Calculated properties

| formula | symmetry | theory | remark | highest phonon wavenumber at q = 0 (without LO–TO splitting) [cm-1] | measured |
|---|---|---|---|---|---|
| KPb2SbTe4 | R-3m | r²SCAN+rVV10 | without LO-TO splitting | 155 | - |
| strontium metaplumbate (SrPbO3) | R3c | r2SCAN meta-GGA | without LO-TO splitting | 616 | - |
| Cs2TlGaF6 | Fm-3m | r2SCAN meta-GGA | without LO-TO splitting | 525 | - |
| Mg2TaN3 | Immm | r2SCAN meta-GGA | without LO-TO splitting | 693 | - |
| SrAl2O(BO3)2 | R32 | r2SCAN meta-GGA | without LO-TO splitting | 1289 | - |
| K4Po3 | P63/mmc | r²SCAN+rVV10 | without LO-TO splitting | 124 | - |
| rubidium tetraperoxoniobate (Rb3Nb(O2)4) | I-42m | r2SCAN meta-GGA | without LO-TO splitting | 910 | highest zone-centre phonon 838 cm⁻¹ (powder, Raman) |
| anhydrite II (anhydrous calcium sulfate) | - | r2SCAN meta-GGA | without LO-TO splitting | 1152 | highest zone-centre phonon 1160 cm⁻¹ (Raman) |
| CsNaPdP2 | Cmcm | r²SCAN+rVV10 | without LO-TO splitting | 509 | - |
| NaTlSe | P4/nmm | r2SCAN meta-GGA | without LO-TO splitting | 193 | - |
| Ba2ZnAs2 | Ibam | r²SCAN+rVV10 | without LO-TO splitting | 197 | - |
| NaMgAlF6 | Imma | r2SCAN meta-GGA | without LO-TO splitting | 654 | - |